{"compound": "Zr4CuGa", "space_group": "P4/mcc", "method": "r2SCAN", "density of states N(E) averaged over approximately E_F ± 0.4 eV [states/eV per atom]": 1.144}
{"compound": "Y2PtCu4Ga3", "space_group": "P-4m2", "system": "neutral Pt-on-Ga antisite (5-fold site), 30-site supercell", "method": "BEEF-vdW", "density of states N(E) averaged over approximately E_F ± 0.4 eV [states/eV per atom]": 0.519}
{"compound": "Zr4SnSiGe2", "space_group": "Cm", "method": "r2SCAN", "density of states N(E) averaged over approximately E_F ± 0.4 eV [states/eV per atom]": 0.324, "E_mix (ref. Zr2SiGe and Zr2SnGe, both Pmc21) [meV per atom]": 10.16}
{"compound": "δ-Pd2Al3", "method": "r2SCAN", "density of states N(E) averaged over approximately E_F ± 0.4 eV [states/eV per atom]": 0.221}
{"compound": "Ag6Al5", "space_group": "Cm", "system": "Ge on the Al site (next to 4 Ag and 8 Al), substituted fraction x = 1/15", "method": "HSEsol", "density of states N(E) averaged over approximately E_F ± 0.4 eV [states/eV per atom]": 0.265}
{"compound": "Ta2Te3", "system": "S substituting for Te (site 1 of 3) in a sheet, 1 in 18", "method": "r²SCAN+SOC", "density of states N(E) averaged over approximately E_F ± 0.4 eV [states/eV per atom]": 0.334}
{"compound": "BaMn2Ge2", "space_group": "I4/mmm", "lab value": "ordered moment 3.6 μB (for Mn, 2 K, neutron diffraction)", "method": "PBEsol", "density of states N(E) averaged over approximately E_F ± 0.4 eV [states/eV per atom]": 0.650, "spin polarization near the Fermi level [%]": -39.02, "max. atomic spin moment m_s [μ_B]": 2.261}
{"compound": "Ti2Mo2N3", "space_group": "I4/mmm", "system": "neutral N vacancy (next to 4 Mo and 2 Ti), 35-atom cell", "method": "r2SCAN", "density of states N(E) averaged over approximately E_F ± 0.4 eV [states/eV per atom]": 0.461}
{"compound": "Co2AuTe4", "space_group": "I41/amd", "system": "Se on the Te site, substituted fraction x = 1/16", "method": "r2SCAN", "density of states N(E) averaged over approximately E_F ± 0.4 eV [states/eV per atom]": 0.346}
{"compound": "Ca5InGa2", "space_group": "I4/mcm", "method": "HSE12s", "density of states N(E) averaged over approximately E_F ± 0.4 eV [states/eV per atom]": 0.573}
{"compound": "VCr3", "space_group": "Cmcm", "system": "neutral Cr vacancy (next to 4 Cr and 4 V), 32-atom cell", "method": "MS-B86bl", "density of states N(E) averaged over approximately E_F ± 0.4 eV [states/eV per atom]": 0.721}
{"compound": "HfN", "space_group": "P63/mmc", "system": "Cl substituting for N, 1 in 16", "method": "r2SCAN", "density of states N(E) averaged over approximately E_F ± 0.4 eV [states/eV per atom]": 0.221}
{"compound": "YCu4", "space_group": "I4/mmm", "system": "Lu on the Y site, 25% Lu-doped", "method": "PBEsol", "density of states N(E) averaged over approximately E_F ± 0.4 eV [states/eV per atom]": 0.445}
{"compound": "Sr2CuGa", "space_group": "R3m", "system": "Ca on the Sr site (site 1 of 2), substituted fraction x = 1/14", "method": "PBEsol", "density of states N(E) averaged over approximately E_F ± 0.4 eV [states/eV per atom]": 0.803}
{"compound": "Ge5Si4C", "space_group": "Imm2", "method": "r²SCAN+SOC", "remark": "doubtful: the average over energy may be far from the value at the Fermi level itself, and can even change the other way", "density of states N(E) averaged over approximately E_F ± 0.4 eV [states/eV per atom]": 0.056}
{"compound": "Nb3GaC2", "space_group": "P63/mmc", "system": "Zr on the Nb site (3-fold site), substituted fraction x = 1/24", "method": "r²SCAN+SOC", "density of states N(E) averaged over approximately E_F ± 0.4 eV [states/eV per atom]": 0.306}